Calculated properties

BaPd2O4 (space group I41/a) by r²SCAN -> average QTAIM atomic volume of Ba 22.7 Å^3, average QTAIM atomic volume of Pd 14.8 Å^3, average QTAIM atomic volume of O 12.4 Å^3
PtCa$_8$N$_4$ (space group No. 216) by r²SCAN -> ΔH$_f$ -0.84 eV per atom
Y2Sc2Sn2N (space group I4/mmm) by r²SCAN -> ρλ along the worst axis 49.7 ×10⁻¹⁶ Ω m², current spin polarization 70 %
Sc2PdPtGa4 (space group Amm2) by r²SCAN -> ⟨ε$_2$^inter⟩ (800–2500 nm) 28
CeAgRb$_2$Br$_6$ (space group No. 14) by r²SCAN+U -> NN Ag–Br separation 2.84 Å, NN Ce–Br separation 2.91 Å, NN Rb–Br separation 3.47 Å
SnAg$_2$YCl$_8$ (space group No. 10) by r²SCAN+rVV10 -> Ag 4d partial density of states at the Fermi level per eV per Ag atom 0.14, Y 4d partial density of states at the Fermi level per eV per Y atom 0.13, Sn 5s partial density of states at the Fermi level per eV per Sn atom 1.07, Sn 5p partial density of states at the Fermi level per eV per Sn atom 0.013, Cl 3p partial density of states at the Fermi level per eV per Cl atom 0.19
AlAg$_2$SbSe$_4$ (space group No. 1) by r²SCAN+rVV10 -> cell volume per atom 25.4 Å3/atom
Au$_3$Cu$_2$Ba (space group No. 191) by r²SCAN -> Drude plasma energy ħΩ_p 4.99 eV, rms electron group velocity at E$_F$ 6.75 ×10⁵ m/s, interconnect figure of merit ρλ 15.5 ×10⁻¹⁶ Ω m², min. plasma freq. 4.41 eV, ħω_p (max) 5.99 eV, electrical resistivity times electron mean free path (ρ·λ) for transport along the best axis 10.1 ×10⁻¹⁶ Ω m²
NiZr$_2$Si$_2$ (space group No. 12) by r²SCAN -> Drude plasma energy ħΩ_p 2.79 eV, rms electron group velocity at E$_F$ 2.65 ×10⁵ m/s, interconnect figure of merit ρλ 19.7 ×10⁻¹⁶ Ω m², min. plasma freq. 2.59 eV, ħω_p (max) 3.12 eV, electrical resistivity times electron mean free path (ρ·λ) for transport along the best axis 17.0 ×10⁻¹⁶ Ω m²
Zn$_4$SrBa$_3$ (space group No. 123) by r²SCAN (remark: metallic, and in good metals electrons carry most of the heat) -> B/G 1.47, v$_l$ 3.09 km/s, shear sound velocity 1.85 km/s, average acoustic velocity 2.04 km/s, Θ$_D$ 190 K, minimal lattice thermal conductivity (k$_{min}$) 0.37 W m⁻¹ K⁻¹
Sc2MnPt9 (space group P4/mmm) by r²SCAN -> ΔH$_f$ -0.91 eV per atom
TiPaMnO$_6$ (space group No. 15) by r²SCAN+U -> valence-band effective DOS at 300 K 1.2e+20 cm^-3, energy separation to the next valence band of the same spin 0.00 eV, ΔE to VB top of opposite spin 0.01 eV
Ir$_5$Sc (space group No. 65) by r²SCAN -> cell volume per atom 14.8 Å3/atom
Y3Cu (space group Cmcm) by r²SCAN -> cell volume per atom 27.7 Å3/atom
In$_3$AuPt$_2$Y$_3$ (space group No. 189) by r²SCAN -> ε$_2$^inter(3 eV) 14, ε$_2$^inter(5 eV) 6.9
NiSi64 (space group R-3m) by r²SCAN -> B/G 1.44, v$_l$ 8.88 km/s, shear sound velocity 5.33 km/s, average acoustic velocity 5.90 km/s, Θ$_D$ 648 K, minimal lattice thermal conductivity (k$_{min}$) 1.5 W m⁻¹ K⁻¹
ZrTi2Ta (space group P4/mmm) by r²SCAN -> number of electrons in occupied 4d states per Zr atom 3.2, centre of gravity of the occupied Zr 4d states with respect to the Fermi energy -1.34 eV, number of electrons in occupied 3d states per Ti atom 2.9, centre of gravity of the occupied Ti 3d states with respect to the Fermi energy -1.17 eV, number of electrons in occupied 5d states per Ta atom 4.2, centre of gravity of the occupied Ta 5d states with respect to the Fermi energy -1.53 eV
Ir2AuSi4 (space group R-3m) by r²SCAN -> ΔH$_f$ -0.38 eV per atom
HfPdPt (space group P-3m1) by r²SCAN -> ΔH$_f$ -0.99 eV per atom
C$_6$H$_{18}$B$_3$Cl$_6$N$_3$Si$_3$ (space group No. 161) by r²SCAN+rVV10 -> cell volume per atom 12.6 Å3/atom; vs observed: volume = 13.68 Å³/atom (diffraction)
Ti$_5$MnSe$_{10}$ (space group No. 2) by r²SCAN -> number of electrons in occupied 3d states per Mn atom 5.4, centre of gravity of the occupied Mn 3d states with respect to the Fermi energy -3.62 eV, number of electrons in occupied 3d states per Ti atom 2.7, centre of gravity of the occupied Ti 3d states with respect to the Fermi energy -3.03 eV, number of electrons in occupied 4p states per Se atom 4.6, centre of gravity of the occupied Se 4p states with respect to the Fermi energy -3.43 eV
Sn$_3$AuAs$_2$ (space group No. 71) by r²SCAN -> CIELAB lightness 91, CIELAB a* 1, color parameter b* 1, C* 1
CuCoLa$_4$ (space group No. 11) by r²SCAN -> number of electrons in occupied 3d states per Cu atom 9.7, centre of gravity of the occupied Cu 3d states with respect to the Fermi energy -3.25 eV
Rh3Zn2Al (space group Cmmm) by r²SCAN -> Drude plasma energy ħΩ_p 6.08 eV, rms electron group velocity at E$_F$ 7.59 ×10⁵ m/s, interconnect figure of merit ρλ 10.4 ×10⁻¹⁶ Ω m², min. plasma freq. 5.95 eV, ħω_p (max) 6.34 eV, electrical resistivity times electron mean free path (ρ·λ) for transport along the best axis 9.77 ×10⁻¹⁶ Ω m²